At the a hybrid's calculation of manganese's light (HSE06 ΔSCF on r²SCAN+U's structure, scaled to measurement) level, ZnBr₂ (space group R3̄m) shows an energy of Mn²⁺'s emission of 1.81 eV. At the a hybrid's calculation of manganese's light (HSE06 ΔSCF on r²SCAN+U's structure, scaled to measurement) level, MgSn(CO3)2 (space group R-3) shows an energy of Mn²⁺'s emission of 1.77 eV. At the a hybrid's calculation of manganese's light (HSE06 ΔSCF on r²SCAN+U's structure, scaled to measurement) level, Ca3Ga2Hf2SiO12 (space group I41/acd) shows an energy of Mn²⁺'s emission of 2.01 eV. At the a hybrid's calculation of manganese's light (HSE06 ΔSCF on r²SCAN+U's structure, scaled to measurement) level, SrLaMgTaO₆ (space group P2₁) shows an energy of Mn²⁺'s emission of 1.51 eV. At the a hybrid's calculation of manganese's light (HSE06 ΔSCF on r²SCAN+U's structure, scaled to measurement) level, CaBiO(CO3)F (space group Pcca) shows an energy of Mn²⁺'s emission of 2.31 eV. At the a hybrid's calculation of manganese's light (HSE06 ΔSCF on r²SCAN+U's structure, scaled to measurement) level, CaAs2O6 (space group P-31m) shows an energy of Mn²⁺'s emission of 2.46 eV. According to a hybrid's calculation of manganese's light (HSE06 ΔSCF on r²SCAN+U's structure, scaled to measurement), Mg(BF4)2 (space group P-3m1) has an energy of Mn²⁺'s emission of 2.34 eV. According to a hybrid's calculation of manganese's light (HSE06 ΔSCF on r²SCAN+U's structure, scaled to measurement), AgCdBr₃ (space group R3̄) has an energy of Mn²⁺'s emission of 1.98 eV.